When TaNbPd₆ (P6̄m2) is calculated with GGA-PBEsol, the cell volume per atom is 15.0 Å³/atom.
When Mo₂Ir₃Co₃ (P6̄m2) is calculated with r²SCAN, the cell volume per atom is 13.3 Å³/atom.
When Ga₂TeSe₄ (I4/m) (ε_[001] = +2%, uniaxial) is calculated with r²SCAN, the cell volume per atom is 27.1 Å³/atom.
We ran HSE06+D3 on HfTiSnS₆ (R3̄) and found that its cell volume per atom is 22.1 Å³/atom.
We ran HSE06+D3 on Zr₂TiSn₂Se₁₀ (P3m1) (ε_[11̄00] = -1.6%, uniaxial) and found that its cell volume per atom is 25.3 Å³/atom.
We ran PET-MAD-S 1.6 (machine-learned potential) on Ag3LaAs2 (P-3m1) and found that its cell volume per atom is 21.1 Å³/atom.
When FeNi₉Zn₂ (P4/mmm) is calculated with r²SCAN, the cell volume per atom is 11.0 Å³/atom.
We ran PET-MAD-S 1.6 (machine-learned potential) on AuCu₂Ag (I4̄m2) and found that its cell volume per atom is 14.6 Å³/atom.
We ran GGA-PBEsol on Li2MnCl4 (I-4) and found that its cell volume per atom is 23.4 Å³/atom.
When AgBiTe2 (R-3m) (started as P-3m1) is calculated with r²SCAN, the cell volume per atom is 29.6 Å³/atom. When AgBiTe2 (P-3m1) is measured, the volume is 29.89 Å³/atom (diffraction).
We ran MS-B86bl on Sr₂PtZn₃Ga₄ (P4̄m2) and found that its cell volume per atom is 20.4 Å³/atom.
We ran PET-OMat-S (machine-learned potential) on B₄N₂PAs (Cm) and found that its cell volume per atom is 10.5 Å³/atom.
When Mg₂Mn₂S₃Te (Cm) (parallel magnetic moments) is calculated with GGA-PBEsol, the cell volume per atom is 24.2 Å³/atom.
We ran MACE-MPA-0+D3(BJ) (machine-learned potential) on Ga2TeSe (P-3m1) (P-3m1 order with 17% unlike pairs) and found that its cell volume per atom is 27.1 Å³/atom.
When Ca₄Sn₂S₃O₅ (Pm) ((001) plane strained biaxially by -0.5%) is calculated with GGA-PBEsol, the cell volume per atom is 17.1 Å³/atom.
When La2Si2O7 (P21) is calculated with SevenNet-0 (machine-learned potential), the cell volume per atom is 11.7 Å³/atom. As measured, La2Si2O7 (P-1) has a volume of 13.17 Å³/atom (diffraction).